First-principles data

DFT (PBEsol) gives hexagonal CdSe (ε_biax = -1% in the (0001) plane) a lattice constant a of 4.253 Å, a lattice constant c of 7.076 Å, a density of 5.735 g/cm³, a mean distance to the nearest neighbour of 2.619 Å, a shortest distance from Cd to its first shell of neighbours of 2.619 Å and a longest distance from Cd to its first shell of neighbours of 2.628 Å. Measurements on unstrained CdSe (hexagonal, class 6mm, P63mc) find a density of 5.68 g/cm³. Measurements on unstrained CdSe (wurtzite, P63mc) find a = 4.298, c = 7.002 Å (298 K, X-ray diffraction).

r2SCAN meta-GGA predicts that gallium aluminum arsenide (Ga2AlAs3) in P3m1 (4 GPa) has a lattice constant a of 3.946 Å, a lattice constant c of 9.662 Å, a density of 4.986 g/cm³, a mean distance to the nearest neighbour of 2.414 Å, a shortest distance from As to its first shell of neighbours of 2.412 Å and a longest distance from As to its first shell of neighbours of 2.420 Å.

r2SCAN meta-GGA predicts that ordered Ba0.5Sr0.25Ca0.25 in P4mm has a lattice constant a of 4.971 Å, a lattice constant c of 9.248 Å, a density of 2.924 g/cm³ and a mean distance to the nearest neighbour of 4.146 Å.

r2SCAN meta-GGA gives Sn3Pb2Si3 in Amm2 (at 1 GPa) a lattice constant a of 4.364 Å, a lattice constant b of 8.702 Å, a lattice constant c of 12.56 Å, a density of 5.952 g/cm³, a mean distance to the nearest neighbour of 2.581 Å and a shortest distance from Sn to its first shell of neighbours of 2.625 Å.

HSE06+D3 predicts that lithium iodide (LiI) in P-3m1 (-1% axial strain in the [1-100] direction) has a lattice constant a of 4.581 Å, a lattice constant c of 7.077 Å, a density of 3.428 g/cm³, a mean distance to the nearest neighbour of 2.729 Å, a shortest distance from I to its first shell of neighbours of 2.729 Å and a longest distance from I to its first shell of neighbours of 2.814 Å. As measured, unstrained LiI (Fm-3m) has a density of 4.08 g/cm³ (theoretical density).

r2SCAN meta-GGA gives strontium copper oxide (SrCu2O2) in I41/amd a lattice constant a of 5.459 Å, a lattice constant c of 9.795 Å, a density of 5.614 g/cm³, a mean distance to the nearest neighbour of 1.956 Å, a shortest distance from Sr to its first shell of neighbours of 2.450 Å and a longest distance from Sr to its first shell of neighbours of 2.729 Å. In the lab, it shows a = 5.48 Å (single crystal, X-ray diffraction) and a density of 5.54 g/cm³ (single crystal, X-ray density, X-ray diffraction).

r2SCAN meta-GGA gives silver indium selenide (AgInSe2) in R-3m (ε_biax = +1.5% in the (11-20) plane) a lattice constant a of 3.996 Å, a lattice constant c of 20.20 Å, a density of 6.883 g/cm³, a mean distance to the nearest neighbour of 2.795 Å, a shortest distance from Se to its first shell of neighbours of 2.765 Å and a longest distance from Se to its first shell of neighbours of 2.899 Å. Experiment gives AgInSe2 (α-NaFeO2 type, R-3m) a = 3.947, c = 19.884 Å (300 K, high-pressure phase, metastable at 1 bar). Experiment gives unstrained AgInSe2 (chalcopyrite, I-42d) a density of 5.81 g/cm³ (X-ray).

r²SCAN+D3(BJ) predicts that titanium chloride (TiCl3) in R-3 (3 GPa) has a lattice constant a of 5.836 Å, a lattice constant c of 16.68 Å, a density of 3.123 g/cm³, a mean distance to the nearest neighbour of 2.388 Å and a mean distance from the Ti site to its 6 nearest neighbours of 2.389 Å. When TiCl3 (DO5, R-3) at ambient pressure is measured, a = 6.13, c = 17.54 Å. When TiCl3 (α, R-3) at ambient pressure is measured, the density is 2.66 g/cm³ (293 K, pycnometry).

r2SCAN meta-GGA gives AgCu5 in P4/mmm (-0.75% uniaxial strain along [110]) (remark: doubtful: the k-mesh, or the interpolation on it, may be too coarse) a lattice constant a of 2.658 Å, a lattice constant c of 10.56 Å, a shortest distance from Cu to its first shell of neighbours of 2.492 Å and a mean transverse strain of 0.304 %.

r²SCAN+D3(BJ) gives 1T-ZrTe2 in P-3m1 (+2% uniaxial strain along [11-20]) a lattice constant a of 3.994 Å, a lattice constant c of 6.676 Å, a density of 6.164 g/cm³, a mean distance to the nearest neighbour of 2.898 Å, a shortest distance from Te to its first shell of neighbours of 2.898 Å and a longest distance from Te to its first shell of neighbours of 2.913 Å. In the lab, unstrained ZrTe2 (P-3m1) shows a = 3.946, c = 6.624 Å (single crystal, single-crystal X-ray diffraction) and a density of 6.38 g/cm³.

r2SCAN meta-GGA gives defect chalcopyrite Ga2CoS4 a lattice constant a of 5.274 Å, a lattice constant c of 10.40 Å, a density of 3.748 g/cm³ and a mean distance to the nearest neighbour of 2.287 Å. In experiments on it, a = 5.254, c = 10.393 Å (α).

r2SCAN meta-GGA gives In5N4P in R3m (20 GPa) a lattice constant a of 3.474 Å, a lattice constant c of 43.74 Å, a density of 7.202 g/cm³, a mean distance to the nearest neighbour of 2.116 Å, a shortest distance from P to its first shell of neighbours of 2.370 Å and a longest distance from P to its first shell of neighbours of 2.420 Å.

DFT (PBEsol) predicts that LiYS2 in R-3m has a lattice constant a of 3.862 Å, a lattice constant c of 18.23 Å, a density of 3.384 g/cm³ and a mean distance to the nearest neighbour of 2.694 Å. As measured, it has a = 3.898, c = 18.56 Å.

r²SCAN+D3(BJ) gives TiMo3S6Te2 in P3m1 a lattice constant a of 3.295 Å, a lattice constant c of 25.44 Å, a density of 5.438 g/cm³ and a mean distance to the nearest neighbour of 2.467 Å.

r2SCAN meta-GGA predicts that GeZr2O6 in Cm has a lattice constant a of 14.64 Å, a lattice constant b of 3.153 Å, a lattice constant c of 4.872 Å, a density of 5.184 g/cm³, a mean distance to the nearest neighbour of 1.981 Å and a β of the conventional cell of 90.44 °.

r²SCAN+rVV10 gives Si2Se in Cmcm (2 GPa) a lattice constant a of 3.872 Å, a lattice constant b of 18.83 Å, a lattice constant c of 3.588 Å, a density of 3.432 g/cm³ and a mean distance to the nearest neighbour of 2.305 Å.

r2SCAN meta-GGA predicts that AlGa3PAs3 in Pmm2 (ε_biax = -1.5% in the (001) plane) has a lattice constant a of 3.914 Å, a lattice constant b of 3.915 Å, a lattice constant c of 11.37 Å, a density of 4.689 g/cm³, a mean distance to the nearest neighbour of 2.412 Å and a shortest distance from Ga to its first shell of neighbours of 2.380 Å.

r2SCAN meta-GGA predicts that intermetallic Ti3Cu4 in I4/mmm (ε_biax = +2% in the (001) plane) has a lattice constant a of 3.177 Å, a lattice constant c of 19.42 Å, a density of 6.740 g/cm³, a mean distance to the nearest neighbour of 2.601 Å, a shortest distance from Ti to its first shell of neighbours of 2.617 Å and a longest distance from Ti to its first shell of neighbours of 3.177 Å. Measurements on unstrained Ti3Cu4 (tetragonal, I4/mmm) find a = 3.13, c = 19.94 Å.

r2SCAN meta-GGA gives intermetallic Cr4In in I4/m a lattice constant a of 6.662 Å, a lattice constant c of 2.938 Å, a density of 8.221 g/cm³ and a mean distance to the nearest neighbour of 2.502 Å.

HSE06 hybrid DFT predicts that Li2Sn2Se3 in C2/m has a lattice constant a of 13.66 Å, a lattice constant b of 4.287 Å, a lattice constant c of 6.728 Å, a density of 4.655 g/cm³, a mean distance to the nearest neighbour of 2.576 Å and a β of the conventional cell of 117.9 °.

r2SCAN meta-GGA gives Hg3MgS2Te2 in R3m (ε_biax = +2% in the (0001) plane) a lattice constant a of 4.490 Å, a lattice constant c of 42.43 Å, a density of 6.359 g/cm³, a mean distance to the nearest neighbour of 2.658 Å, a shortest distance from S to its first shell of neighbours of 2.553 Å and a longest distance from S to its first shell of neighbours of 2.679 Å.

r2SCAN meta-GGA predicts that tetragonal zircon VBiO4 in I41/amd has a lattice constant a of 7.303 Å, a lattice constant c of 6.442 Å, a density of 6.262 g/cm³, a mean distance to the nearest neighbour of 1.825 Å, a shortest distance from Bi to its first shell of neighbours of 2.387 Å and a longest distance from Bi to its first shell of neighbours of 2.508 Å. Experiment gives it a = 7.3, c = 6.457 Å (zircon) and a density of 6.25 g/cm³ (dreyerite, X-ray).

r2SCAN meta-GGA predicts that KNaAl2Si2 in P4mm has a lattice constant a of 4.160 Å, a lattice constant c of 8.076 Å, a density of 2.046 g/cm³ and a mean distance to the nearest neighbour of 2.779 Å.

r2SCAN meta-GGA gives molybdenum phosphide (MoP) in P-6m2 a lattice constant a of 3.236 Å, a lattice constant c of 3.179 Å, a density of 7.309 g/cm³, a mean distance to the nearest neighbour of 2.453 Å, a shortest distance from P to its first shell of neighbours of 2.453 Å and a longest distance from P to its first shell of neighbours of 2.453 Å. As measured, it has a = 3.22, c = 3.19 Å and a density of 7.2 g/cm³ (X-ray).